Benchmark for Lu2Ge2O7 (P41212)

Volume. Calculations give 12.66 Å³/atom with HSE06 hybrid DFT, 12.97 Å³/atom with B3LYP and 12.58 Å³/atom with r2SCAN meta-GGA. Measurements give 12.57 Å³/atom (diffraction) and 12.43 Å³/atom (diffraction).